When monoclinic PdNi (C2/m) is calculated with GGA-PBEsol, the electronic DOS in a window of about ±0.4 eV centered on the Fermi energy is 1.453 states/eV per atom, the spin polarization near the Fermi level is -58.89 % and the largest atomic spin magnetic moment is 0.818 μB.
When tetragonal Bi2O2Se (I4/mmm) is calculated with PW91, the calculated VBM–CBM gap is 0.43 eV.
We ran PBE0@PBE on rhombohedral RbKCl2 (11-20) (R-3m) (9.0 Å film) and found that its CBM depth below vacuum is 0.85 eV.
When rhombohedral MnO (R-3m) is calculated with GGA-PBE, the lattice constant a is 3.183 Å and the c is 7.443 Å. As measured, it has a = 3.149, c = 7.591 Å (rhombohedrally distorted rock salt, powder, neutron total scattering).